DFT results

According to PET-OMat-S+D3(BJ) (machine-learned potential), BaVI4 [P2/m] has a B0 of 15 GPa.

According to DFT-r2SCAN, Mg3CdHf4Au6 [Pm] has a formation energy of -0.4 eV atom⁻¹.

At the r²SCAN+rVV10 level, Ba2CoZnN [P4/mmm] shows a calculated VBM–CBM gap of 0.0 eV.

At the PBEsol+DMFT level, HfTiMoCo [P4mm] shows a largest long-lived d-shell local moment in the paramagnetic state of 0.259 Bohr magnetons, a highest instantaneous on-site magnetic moment of the d electrons of 1.750 Bohr magnetons and a quasiparticle mass enhancement factor m*/mb of 1.289.

According to DFT-r2SCAN, Cu2CrSiSe4 [Pmn21] (+2.4% biaxial strain in the (100) plane) has a density of states within about 0.4 eV of the Fermi energy of 0.338 states/eV per atom, a DOS spin polarization near EF of 95.08 %, a maximum local spin moment of 3.867 Bohr magnetons, a strain energy per atom of 6.806 meV per atom and a mean in-plane normal stress in the tension-positive convention of 1.923 GPa.

At the PET-OMAD-S (machine-learned potential) level, TiTa2Nb4 [C2/m] shows a wavenumber of the lowest-lying optical phonon at the Brillouin zone centre (negative if imaginary) of 77.47 cm⁻¹.

At the r²SCAN+rVV10 level, BiAs2GaSe2Te4 [Pm] shows a mass density of 6.452 g cm⁻³, a ⟨dNN⟩ of 2.727 Å, a cell parameter a of 7.233 Å, a lattice parameter b of 4.008 Å, a c of 19.70 Å and a β (conventional cell) of 98.71 deg.

According to r²SCAN-L, Sr2Pt4Si3 [I-4m2] (-3% biaxial strain in the (100) plane) has a density of states within about 0.2 eV of the Fermi energy of 0.593 states/eV per atom.

According to HSEsol, Mn4SnC2As [P-6m2] (at the lattice parameters of Mn4GeC2As) has a calculated VBM–CBM gap of 0.0 eV.

At the DFT-r2SCAN level, Ta2Ag9Ni [I4/mmm] (I4/mmm-type order, 67% pairs of dissimilar atoms) shows a DOS spin polarization near EF of 27.03 % and a maximum local spin moment of 1.584 Bohr magnetons.

According to DFT-r2SCAN, Hf8Zn [I4/mmm] (at 1 GPa) has a volume change of -0.924 %.

At the PBEsol+DMFT level, NiGaGe2O6 [R3] (at the lattice parameters of NiGaPb2O6) shows a largest long-lived d-shell local moment in the paramagnetic state of 1.935 Bohr magnetons and a highest instantaneous on-site magnetic moment of the d electrons of 1.956 Bohr magnetons.

At the r²SCAN+rVV10 level, C2H12F6N6Ti [C2/m] (-1.2% biaxial strain in the (001) plane) shows a strain energy per atom of 0.696 meV per atom and a mean in-plane normal stress in the tension-positive convention of -0.993 GPa.

At the TPSS level, TlFeSe2 [C2/m] (-3% [010] uniaxial strain) (remark: not the ground state; doubtful) shows a density of states within about 0.2 eV of the Fermi energy of 0.731 states/eV per atom.

According to DFT-r2SCAN, Zr2MoGe2 [P4/mbm] has a Poisson's ratio from the Hill-averaged bulk and shear moduli of 0.308.

At the r²SCAN+SOC level, LaCoNb2O7Br [P4/mmm] (+0.75% biaxial strain in the (001) plane) shows a magnetic moment per atom of 0.3 μB per atom.

According to DFT-r2SCAN, Pb4SnS5 [R-3m] (+6.75% shear strain between [11-20] and [1-100]) has a strain energy per atom of 12.74 meV per atom and a shear stress component of 2.297 GPa.

According to vdW-DF3-opt2, Zr2TiS3Se3 [R3] (remark: doubtful: the gap is so narrow that the bands may be inverted) has a hole conductivity effective mass (directional harmonic mean) of 0.233 m₀.

According to DFT-HSE06, Co5Cu7 [Cmmm] has a magnetic moment per atom of 0.9 μB per atom.

According to SG4, NaF5 [I41/amd] (under 10 GPa) has a cell volume per atom of 11 Å^3/atom.

At the MS-B86bl level, rock salt CdTe (-1.5% (110) biaxial strain) shows a density of states within about 0.2 eV of the Fermi energy of 0.448 states/eV per atom, a mean magnitude of the group velocity on the Fermi surface of 5.675 10⁵ m/s, a strain energy per atom of 3.339 meV per atom and a mean in-plane normal stress in the tension-positive convention of -1.213 GPa.

According to r²SCAN+rVV10, CoIn2 [Fddd] has a cell volume per atom of 18 Å^3/atom. In experiments on CoIn2 (Fddd), the volume is 18.46 Å³/atom (diffraction).

At the B3PW91 level, Ca4H6BrCl [C2/m] (+3% uniaxial strain along [010]) shows a calculated smallest valence-to-conduction band gap at the same k-point of 3.174 eV.

At the PBEsol+DMFT level, W2MoSe6 [P-6m2] shows a largest long-lived d-shell local moment in the paramagnetic state of 0.000 Bohr magnetons and a highest instantaneous on-site magnetic moment of the d electrons of 1.755 Bohr magnetons.